First-principles data

PBEsol gives trigonal Al2InGa3N6 (P31m, #157) a mean electron effective mass of 0.20 electron masses.
PBE gives SnSi2O6 (C222) (at 4 GPa) a lattice constant a of 5.228 Å, a lattice constant c of 5.872 Å, a density of 3.152 g/cm³, a mean distance to the nearest neighbour of 1.657 Å and a mean distance from the Sn site to its 4 nearest neighbours of 1.929 Å.
LDA predicts that orthorhombic Rb2PdTe2 (Immm, #71) (+3% isotropic strain within the (001) plane) has a longest distance from Pd to its first shell of neighbours of 2.640 Å and a strain normal to the (001) plane of -1.836 %.
In the lab, unstrained BN (P63/mmc) shows a volume of 9.04 Å³/atom (diffraction). rev-vdW-DF2 predicts that hexagonal boron nitride (under uniaxial strain of -2.4% in the [1-100] direction) has a volume of 8.8 Å³ per atom.
HSEsol predicts that tetragonal AlGaN2 (P4/mmm, #123) (same cell size and shape as ScGaN2) has a calculated smallest direct gap of 1.952 eV.
HSE06@PBE gives trigonal SrMg2Bi2 (P-3m1, #164) (same cell size and shape as BaMg2Bi2) a calculated band gap of 0.77 eV.
In the lab, Mo0.25W0.75S2 (alloy, P63/mmc) shows a band gap of 2.27 eV (1 layer, 300 K, scanning tunnelling spectroscopy). PBE+D3(BJ) predicts that hexagonal W3MoS8 (P-6m2, #187) (ε_biax = +2.25% in the (0001) plane, all other strains zero) has a calculated smallest direct gap of 1.259 eV.
PBE+U predicts that monoclinic MnCo2Cr2O8 (C2/m, #12) has a volume of 10.7 Å³ per atom.
MACE-MPA-0 (machine-learned potential) gives Zn2Ga3AlO8 (R-3m) a formation energy of -2.14 eV per atom.
In experiments on unstrained SnSe (Fm-3m), the volume is 27.27 Å³/atom (diffraction). PET-OMat-S (machine-learned potential) gives NaCl-type tin monoselenide (under uniaxial strain of -1.5% in the [001] direction) a volume of 27.4 Å³ per atom.
PBE predicts that a sheet of MnFeBr4 (+2% uniaxial strain in its plane, at right angles to a shortest lattice vector) has a net magnetic moment of 1.50 μB per atom.
PBE predicts that orthorhombic TiNbAl6 (Cmmm, #65) (under uniaxial strain of -1% in the [100] direction) has a lattice constant a of 5.386 Å, a lattice constant b of 8.660 Å, a lattice constant c of 5.443 Å, a density of 3.960 g/cm³, a mean distance to the nearest neighbour of 2.693 Å and a shortest distance from Nb to its first shell of neighbours of 2.693 Å.
MACE-MPA-0 (machine-learned potential) gives tetragonal SnSiSb2 (P4/mmm, #123) a volume of 24.1 Å³ per atom.
PBEsol gives NaAgNb2O6 (R3) (at 2 GPa) (remark: doubtful) a mean electron effective mass of 0.88 electron masses.
r²SCAN+D3(BJ) gives trigonal Zr2SSe2Te (P3m1, #156) a formation energy of -1.36 eV per atom.
HSEsol predicts that trigonal GeTiO4 (P312, #149) (ε_biax = +1% in the (0001) plane, all other strains zero) has a calculated band gap of 5.64 eV.
AM05 gives orthorhombic BaPbTi2O6 (Pmm2, #25) (+1.5% isotropic strain within the (100) plane) (remark: doubtful: it relaxed to a cell whose proportions differ from the given one's by over 8%) an energy relative to the unstrained cell of 2.530 meV/atom and a mean in-plane stress, positive in tension of 2.263 GPa.
In experiments on GeO2 (P42/mnm), the volume is 9.23 Å³/atom (diffraction). PET-OMAD-S+D3(BJ) (machine-learned potential) gives rutile GeO2 (P42/mnm) a volume of 9.3 Å³ per atom.
When HfO2 (PbCl2 type, Pnma) is measured, the bulk modulus is 340 GPa. MACE-MPA-0 (machine-learned potential) predicts that anatase hafnia (I41/amd, #141) has a bulk modulus of 165 GPa.
LDA gives trigonal SnZrWSe6 (P3m1, #156) (6 GPa) a density of states within about 0.2 eV of the Fermi level of 0.255 states/eV per atom.
revTPSS gives a nanosheet of HfZrN2Cl2 (remark: doubtful) an ionization potential of 6.67 eV.
PBE predicts that cubic lanthanum orthoferrite (2.5 GPa) has a density of states within about 0.2 eV of the Fermi level of 0.480 states/eV per atom and a spin polarisation near the Fermi level of -56.53 %.
PBEsol predicts that orthorhombic Al4N3As (Pmm2, #25) (same cell size and shape as Ga4N3As) has a calculated band gap of 0.00 eV.
r²SCAN gives monoclinic TiSi2O6 (C2, #5) (remark: doubtful) a mean electron effective mass of 6.41 electron masses.
Experimentally, Si0.5Ge0.5 (diamond-type random alloy, Fd-3m) has a highest zone-centre phonon of 490 cm⁻¹ (film, 300 K, Raman scattering). r²SCAN predicts that SiGe (P-6m2) (-1.5% biaxial strain in the (10-10) plane) (remark: without LO-TO splitting) has a highest zone-center phonon frequency of 489 cm⁻¹.
PBE predicts that rhombohedral La2RuAlO6 (R-3, #148) (under uniaxial strain of -1% in the [0001] direction) has a volume of 11.9 Å³ per atom.
PBE gives ZrV2H4 (I41/a) (+2.4% biaxial strain in the (110) plane) a density of states within about 0.4 eV of the Fermi level of 0.531 states/eV per atom, an energy relative to the unstrained cell of 7.155 meV/atom and a mean in-plane stress, positive in tension of 5.867 GPa.
In experiments on Al (Fm-3m), the bulk modulus is 72.2 GPa (300 K). PET-OMat-S (machine-learned potential) gives hcp aluminum a bulk modulus of 76 GPa.
HSE06 predicts that trigonal Li2RhScO4 (P-3m1, #164) (5 GPa) has a calculated band gap of 2.98 eV.
GW (G₀W₀@PBE) predicts that orthorhombic TiSiO4 (titanium orthosilicate) (Cmmm, #65) has a calculated band gap of 2.79 eV.
PET-OMAD-S (machine-learned potential) gives cubic NaOs2O6 (Fd-3m, #227) a volume of 14.2 Å³ per atom.
LDA predicts that a nanosheet of VSSe (same cell size and shape as TiSSe) (remark: doubtful) has a density of states within about 0.2 eV of the Fermi level of 0.519 states/eV per atom and a spin polarisation near the Fermi level of 19.51 %.